Calculated properties

Crystal, Space group, Case, expt., Theory, Remark, Result
Hf4ZnGaN2, P-6m2, -, -, DFT (PBEsol), -, V/N 15 A^3/atom
Cu7In, Fm-3m, -, -, DFT (PBEsol), -, lowest optical phonon frequency at Γ (imaginary shown as negative) 78.96 cm⁻¹; e-ph coupling constant 0.193; electronic MFP λe (T = 300 K) 22.96 nm
lead hafnate, "R3m, rhombohedral", -2.25% equibiaxial strain in (0001), unstrained PbHfO3 (Pbam): volume 13.97 Å³/atom (diffraction), DFT (PBEsol), -, V/N 14 A^3/atom
NbAg₄, "I4/m, tetragonal", -, -, HSE06 hybrid DFT, -, formation energy 0.4 eV per atom
Li2SrSiS4, I-42m, -, -, PET-MAD-S 1.6 (machine-learned potential), -, formation energy -1.6 eV per atom
Zr3GeO8, I-42m, "+2% biaxial strain in the (110) plane, other dimensions held", -, DFT (PBEsol), without LO-TO splitting, top zone-centre optical mode 713 cm⁻¹
CaSiTeO6, P312, -, -, PET-MAD-S 1.6 (machine-learned potential), -, C44 52.13 GPa; Poisson's ratio νH in the Hill approximation 0.267; longitudinal wave velocity of the polycrystalline aggregate 6.936 km s⁻¹; vt (polycrystal) 3.909 km s⁻¹; θD from elastic constants 567.6 K
SrHfF₆, "Fm3̄m, cubic", constrained to the CaHfF₆ lattice, -, DFT (PBEsol), without LO-TO splitting, top zone-centre optical mode 707 cm⁻¹
hafnium oxide, "P4₂/nmc, tetragonal", -3.6% biaxial (001) strain at constant perpendicular cell length, unstrained HfO2 (phase not stated): smallest direct gap 5.9 eV, r2SCAN meta-GGA, -, theoretical minimum direct band gap 5.364 eV
CdTlAs₃O₆, "R3, rhombohedral", -, -, r2SCAN meta-GGA, -, lowest optical phonon frequency at Γ (imaginary shown as negative) 39.86 cm⁻¹
KAg₂AsCl₆, "R3̄, rhombohedral", -, -, HSE06 hybrid DFT, -, theoretical minimum direct band gap 4.370 eV
CdPb2Zn2Se5, R3m, on the lattice of CdHg2Zn2Se5, -, HISS+SOC, -, theoretical energy band gap 1.3 eV
CdZnIn4O8, R3m, -, -, r2SCAN-L, -, CBM effective mass 0.18 m0
rutile germanium dioxide, -, -, volume 9.23 Å³/atom (diffraction), r2SCAN+D3(BJ), -, V/N 9 A^3/atom
Al₂B₃N₅, "R3m, rhombohedral", -1.5% equibiaxial strain in (0001), -, DFT (PBEsol), doubtful, c-axis lattice thermal conductivity at room temperature 48.59 W/mK
Ag2SbS3, Imm2, -, -, HSEsol, doubtful: it relaxed to a cell whose proportions differ from the given one's by over 8%, D(E) averaged from about 0.2 eV below to about 0.2 eV above EF 0.076 states/eV per atom; modulus of rigidity (Hill average) 15.52 GPa; VRH-averaged elastic modulus E 42.15 GPa; Poisson's ratio νH in the Hill approximation 0.358; longitudinal wave velocity of the polycrystalline aggregate 3.718 km s⁻¹; vt (polycrystal) 1.747 km s⁻¹
zinc metatitanate, "Pnma, orthorhombic", constrained to the ZnZrO₃ lattice, -, DFT (PBEsol), "doubtful: a control may not isolate what it is meant to, or may not be quite as described", one-third of the trace of the high-frequency dielectric tensor 7.170
VPd3, Pm-3m, "+2.4% biaxial strain in the (111) plane, other dimensions held", -, r2SCAN meta-GGA, not the ground state, magnetic moment per atom 0.4 μ_B/atom
Ta₂W₂Mo, "I4mm, tetragonal", uniaxial [100] strain of +1%, -, DFT (PBEsol), -, lowest optical phonon frequency at Γ (imaginary shown as negative) 95.59 cm⁻¹
ordered HfTa₀.₅Nb₀.₅Ge, "Immm, orthorhombic", -, -, PET-OMAD-S (machine-learned potential), -, V/N 18 A^3/atom
KLi2PS4, I-42m, -, -, optB86b-vdW, doubtful: it includes the strain energy of another functional's geometry, formation energy -1.1 eV per atom
AuAlS₂, "P2/c, monoclinic", "+2.25% strain along [001], no Poisson relaxation", -, DFT (PBEsol), -, theoretical energy band gap 0.6 eV
TiMnRhGe, F-43m, -, -, LAK, -, hole conductivity effective mass (directional harmonic mean) 0.376 m0
tin telluride, "P6₃/mmc, hexagonal", -, SnTe (Fm-3m): volume 31.45 Å³/atom (diffraction), LAK, -, V/N 36 A^3/atom